Calculated properties

Formula & Space group & System & Theory & Result & lab value \\
\hline
Cs$_2$SrZn$_2$SeS$_3$ & Cm & - & PBEsol & heat of formation -1.27 eV/atom & - \\
Ba2TaSnO6 & P4/mmm & - & r2SCAN & theoretical bandgap energy 0.00 eV & - \\
As$_2$SnSe$_5$ & P1 & - & r²SCAN+D3(BJ) & volume per atom 30.9 Å^3/atom & - \\
MgYAu$_2$Cd$_2$ intermetallic & P$\bar{3}$m1 & - & LDA+SOC & density of states N(E) averaged over approximately E$_F$ ± 0.2 eV 0.482 states/eV per atom & - \\
barium cobalt palladium nitride (Ba$_2$CoPdN) & P4/mmm & - & LDA & density of states N(E) averaged over approximately E$_F$ ± 0.4 eV 0.511 states/eV per atom & - \\
alpha-Ga$_2$O$_3$ & - & -3.6% (10$\bar{1}$0) biaxial strain & PBEsol & ε(0) 14.0 & Ga2O3 (alpha, corundum, R-3c): static permittivity 18.01 (film, along c, 300 K, infrared ellipsometry with LST relation) \\
MgYPdAg intermetallic & F$\bar{4}$3m & - & r²SCAN+D3(BJ) & heat of formation -0.54 eV/atom & - \\
potassium sodium arsenide (KNa$_2$As) & Pmmn & - & HSE03 & theoretical bandgap energy 0.48 eV & - \\